Computed values

Within RPBE, skutterudite EuOs$_4$Sb$_{12}$ is found to have a calculated bandgap energy of 0.00 eV.

Within LDA, brannerite-type magnesium metavanadate is found to have an atomic volume of 10.5 Å³/atom. Measurements on it find a volume of 11.28 Å³/atom (diffraction).

Within RPBE, W$_5$B$_{21}$ (P6$_3$/m) is found to have a bulk modulus B$_0$ of 274 GPa.

Within optB86b-vdW, GdPt2 (Fd-3m) is found to have a formation energy per atom of -1.11 eV/atom. In experiments on it, the formation enthalpy is -299.9 kJ/mol (powder, direct synthesis calorimetry).

tetragonal diiron boride was studied in PBE, where its total magnetic moment per atom equals 1.22 Bohr magnetons per atom. Measurements on it find a saturation moment per atom of 1.27 μB (0 K, absolute saturation).

Within BLYP, CsYTe3O8 (R-3) is found to have an atomic volume of 19.3 Å³/atom. Experiment gives it a volume of 17.48 Å³/atom (298 K, diffraction).

AlSb (F-43m) (on the r2SCAN+rVV10 structure) was studied in G0W0 and the Wannier-Mott model, for the lowest exciton, which may be dark or indirect (remark: estimated for the indirect exciton, with the direct one at 2.51 eV, and with the binding by the Wannier–Mott model), where its calculated optical (excitonic) gap equals 1.98 eV. When it is measured, the band gap is 1.6 eV (zincblende, 0 K).

hcp zinc (P6$_3$/mmc) was studied in HSEsol (remark: without LO-TO splitting), where its highest Γ-point phonon frequency equals 138 cm⁻¹. In the lab, Zn (P63/mmc) shows a highest zone-centre phonon of 4.57 THz (hcp, 80 K, Γ3+ mode).

Within LDA, Ba(IO$_3$)$_2$·H$_2$O (C2/c) is found to have a unit-cell parameter a of 12.806 Å, a b of 7.702 Å, a c of 8.767 Å and a β angle of 131.11 deg. When it is measured, b = 7.981 Å (single crystal, 295 K, single-crystal X-ray diffraction, on the paper's own axes).

Within PBE0, cubic cadmium telluride is found to have a ν$_{TO}$(Γ) of 136 cm⁻¹. Experiment gives it a zone-centre TO phonon of 140 cm⁻¹ (zincblende, 300 K, FIR reflectivity and Raman).

Within MACE-MPA-0 (a learned potential that was trained on PBE), at its own relaxed structure and not DFT's, Cr$_5$B$_3$ (I4/mcm) is found to have an atomic volume of 9.2 Å³/atom. When it is measured, the volume is 9.18 Å³/atom (diffraction).

K$_2$ZnSn$_2$Se$_6$ (P4/ncc) was studied in LAK, where its unit-cell parameter a equals 8.332 Å and its c equals 19.944 Å. Measurements on K2ZnSn2Se6 (P4/ncc) find a = 8.151, c = 19.57 Å (293 K, diffraction).